Simulation summary

Y4AsTe3 (Cmmm) by r²SCAN+rVV10 -> Y 4d PDOS at EF (states/eV/Y atom) 0.71, As 4s PDOS at EF (states/eV/As atom) 0.005, As 4p PDOS at EF (states/eV/As atom) 0.046, Te 5s PDOS at EF (states/eV/Te atom) 0.005, Te 5p PDOS at EF (states/eV/Te atom) 0.074
SrIn(BF4)F2 (P1, No. 1) by r²SCAN+rVV10 shifted to the HSE06 gap -> photon energy hν at the 1 per micron onset of direct absorption 4.48 eV, calculated offset of the absorption onset above the band gap 0.06 eV, photon energy hν at the 10 per micron onset of direct absorption 4.55 eV, direct-transition absorption coefficient α(589 nm) 0.00 per μm, ideal PCE at 0.5 μm absorber thickness (direct transitions only) 0.0 %
Zr-Mn-Ga compound ZrMn6Ga6 (Imm2, No. 44) by r²SCAN -> formation energy from the elements -0.27 eV per atom
C12H9BrCl2N2O4 (P-1, No. 2) by r²SCAN+rVV10 -> principal EFG component Vzz at the Br site 82.1 ×10²¹ V/m², bromine electric field gradient (EFG) asymmetry parameter 0.15, magnitude of the Br quadrupole coupling constant 613 MHz, highest-frequency Br NQR line 308 MHz
Ba2IrN (I-42d) by r²SCAN+rVV10 -> Ba 5d PDOS at EF (states/eV/Ba atom) 0.64, Ir 5d PDOS at EF (states/eV/Ir atom) 0.36, N 2p PDOS at EF (states/eV/N atom) 0.17
CrPSe3 (P21/m, No. 11) by r²SCAN+rVV10 -> average QTAIM charge of Cr 1.22 e, average QTAIM charge of P 0.36 e, average QTAIM charge of Se -0.53 e
CaYPt (C2/m) by r²SCAN -> V/N 29.2 Å3/atom
FeThCl6 (C2/c) by r²SCAN+U+rVV10 -> conduction-band effective mass 31.00 m0
Cr-Mn-Fe compound CrMn2Fe5 (I4/mmm, No. 139) by r²SCAN -> average QTAIM charge of Cr 0.43 e, average QTAIM charge of Mn 0.19 e, average QTAIM charge of Fe -0.16 e
Sc6RhO12 (scandium rhodium oxide) (R-3, No. 148) by r²SCAN -> average QTAIM charge of Sc 2.11 e, average QTAIM charge of Rh 2.04 e, average QTAIM charge of O -1.23 e
BaPdPtGa2 (I-4m2) by r²SCAN -> CIE 1976 lightness 80, redness (a*) -4, CIELAB b* 24, C* (CIELAB color) 24
Cs3Mn2Br8 (cesium manganese bromide) (R-3m, No. 166) by r²SCAN+U+rVV10 -> mean Cs Bader volume 39.2 Å3, mean Mn Bader volume 14.1 Å3, mean Br Bader volume 42.0 Å3
ZrVTe4 (P2/m) by r²SCAN+rVV10 -> calculated E_gap 0.00 eV
C24H36N2O6 (P-1) by r²SCAN+rVV10 -> principal EFG component Vzz at the N site 2.47 ×10²¹ V/m², nitrogen electric field gradient (EFG) asymmetry parameter 0.23, magnitude of the N quadrupole coupling constant 1.22 MHz, highest-frequency N NQR line 0.989 MHz
Ca5(PO4)3 (P63/m, No. 176) by r²SCAN -> DOS(EF) 0.050 per eV per atom
Pd12Zn3As (palladium zinc arsenide) (P4/mmm, No. 123) by r²SCAN -> DOS(EF) 0.88 per eV per atom
La-Y-In compound La2YIn (I4/mmm, No. 139) by r²SCAN -> V/N 31.3 Å3/atom
AgAu14Bi (P4/mmm) by r²SCAN -> nearest-neighbour spacing d(Au–Au) 2.87 angstrom, shortest Ag–Au bond length 2.95 angstrom, shortest Au–Bi bond length 2.98 angstrom
MgInGa2 (Cmcm) by r²SCAN -> ε2^inter(3 eV) 12, ε2^inter(5 eV) 2.3
Ca2CuGa3Ge4 (calcium copper gallium germanide) (P-4m2, No. 115) by r²SCAN -> magnitude of the Cu quadrupole coupling constant 8.40 MHz, highest-frequency Cu NQR line 4.20 MHz
Fr2AmCl8 (francium americium chloride) (C2/m, No. 12) by r²SCAN+rVV10 -> formation energy from the elements -1.79 eV per atom
Sc-Mg-In compound Sc3MgIn (Cmcm, No. 63) by r²SCAN -> Drude plasma energy ħΩ_p 2.08 eV, RMS Fermi velocity 2.38 ×10⁵ m/s, interconnect figure of merit ρλ 29.4 ×10⁻¹⁶ Ω m², ħω_p,min 1.85 eV, maximum plasma energy ħω_p 2.24 eV, ρλ product along the best axis 24.5 ×10⁻¹⁶ Ω m²
FeHP2O7 (iron(III) hydrogen diphosphate) (P21/c, No. 14) by r²SCAN+U -> principal EFG component Vzz at the Fe site -5.04 ×10²¹ V/m², iron electric field gradient (EFG) asymmetry parameter 0.33, principal EFG component Vzz at the H site 3.47 ×10²¹ V/m², hydrogen electric field gradient (EFG) asymmetry parameter 0.11, magnitude of the H quadrupole coupling constant 0.240 MHz, highest-frequency H NQR line 0.186 MHz
MgS (magnesium monosulfide) (R3m, No. 160) by r²SCAN -> bulk elastic modulus 60 GPa; vs experiment: MgS (Fm-3m): bulk modulus = 78.9 GPa (powder, high-pressure equation of state)